formula & space group & system & experiment & method & result \\
\hline
Y2Ti2O7 & C2/m & - & Y2Ti2O7 (Fd-3m): volume 11.70 Å³/atom (293 K, diffraction) & r2SCAN meta-GGA & mean atomic volume 15 Å³/atom \\
tetragonal P2S6Zr & P42/m, No. 84 & - & - & r2SCAN meta-GGA & constant-volume temperature coefficient of the bandgap at 300 K -0.43 meV/K; explicit (electron-phonon) part of the zero-point shift of Eg -139 meV; electron-phonon renormalization of the band gap at 300 K (fixed lattice) -216 meV \\
trigonal S4Se2VW2 & P3m1, No. 156 & - & - & HSE06 hybrid DFT & electronic contribution to the dielectric constant 11.7; refr. index 3.42; birefringence Δn 1.640; reflectivity below the band gap 0.299; electronic dipole polarizability 32.5 Å³ per formula unit \\
NiC2O4 & P21/c & at 300 K & - & r2SCAN+U & a-axis lattice thermal conductivity of a single 100 nm grain 9.8 W/(m K); b-axis κph within one 100 nm crystallite 3.7 W/(m K); grain-interior phonon thermal conductivity parallel to c at 100 nm grain size 5.2 W/(m K) \\